At the PBEsol level, KInSe2 in I4/mcm (on the lattice of TlInSe2) (remark: without LO-TO splitting) shows a highest-frequency Γ mode without LO–TO splitting of 232 cm⁻¹.
According to PBEsol, hexagonal zirconium nitride (ZrN) in P63/mmc (remark: without LO-TO splitting) has a highest-frequency Γ mode without LO–TO splitting of 642 cm⁻¹.
According to PBEsol, hexagonal BaAlSi in P-6m2 has a density of electronic states g(E) within roughly 0.2 eV on either side of the Fermi level of 0.583 states/eV per atom, an average Fermi velocity of 4.142 10⁵ m/s, a polycrystalline shear modulus in the Voigt-Reuss-Hill approximation of 39.11 GPa, an aggregate Young's modulus Y (VRH) of 93.69 GPa, a C11 of 120.2 GPa and a C12 of 35.12 GPa.
According to LDA, B1 hafnium nitride has a V/N of 11.1 Å^3/atom. Experimentally, it has a volume of 11.53 Å³/atom (diffraction).